DFT results

crystal  symmetry  system  theory  remark  result  observed
Sr2TiMnO6  #123  -  PBEsol  not the ground state; doubtful  density of states within about 0.2 eV of the Fermi energy 0.090 states/eV per atom; electron spin polarization in an energy window around E_F 94.79 %  -
ZnAl6SiN8  #6  (010)-plane biaxial strain: -0.75%  PBE  -  lowest optical phonon frequency at Γ (imaginary shown as negative) 166.5 cm^-1; average ε_∞ 4.724  -
Ag3Sn  P-6m2  at 5 GPa  r2SCAN  -  density of states within about 0.2 eV of the Fermi energy 0.250 states/eV per atom; average v_F 13.07 10⁵ m/s  -
TiS2  -  sheet  PBEsol  -  ⟨d_NN⟩ 2.405 angstrom; z_max − z_min of the atomic positions 2.853 angstrom; lattice parameter a 3.354 angstrom; average of the 6 shortest interatomic distances from the Ti site 2.405 angstrom  -
Ga2AlAs3  I-4m2  -  PBE  doubtful  static dielectric constant κ 15.9  -
La2FeAlO6  #225  pressure: 5 GPa  r²SCAN+rVV10  -  net magnetization 0.50 μB per atom  -
Li2AgSb  Cmcm  -  HSE06@PBE  -  calculated bandgap 0.58 eV  -
ordered AlAs0.8Sb0.2  #119  (001)-plane biaxial strain: +1%  PBE+D3(BJ)  -  strain-induced change in total energy 1.512 meV per atom; average in-plane stress (tensile positive) 0.998 GPa  -
SnO2  C2  -1% biaxial strain in the (001) plane  PBE0@PBE  -  calculated direct gap E_g,dir 4.802 eV  unstrained SnO2 (P42/mnm): band gap = 3.6 eV (300 K, optical)
trigonal Te  -  -  SevenNet-l3i5+D3(BJ) (machine-learned potential)  doubtful: it relaxed to a cell whose proportions differ from the given one's by over 8%  V/N 31.1 Å³/atom  volume = 33.99 Å³/atom (diffraction)
ordered Ir2Ge0.5Si0.5  #166  -  PBE  -  density of states within about 0.2 eV of the Fermi energy 0.867 states/eV per atom  -
ordered AlP0.5As0.5  #160  -  PBEsol  -  static dielectric constant κ 11.0  -
GeSi2O6  C222  +1.5% biaxial strain in the (001) plane  MACE-MPA-0+D3(BJ) (machine-learned potential)  -  strain-induced change in total energy 2.441 meV per atom; average in-plane stress (tensile positive) 1.793 GPa  -
Sn2CGe  #160  -  PET-MAD-S 1.6 (machine-learned potential)  -  formation energy 0.63 eV/atom  -
NbSeS  P-6m2  -  LDA  doubtful  density of states within about 0.4 eV of the Fermi energy 0.697 states/eV per atom  -
Li2Ba2Mg2O5  P-3m1  -  MACE-MPA-0 (machine-learned potential)  -  formation energy -2.26 eV/atom  -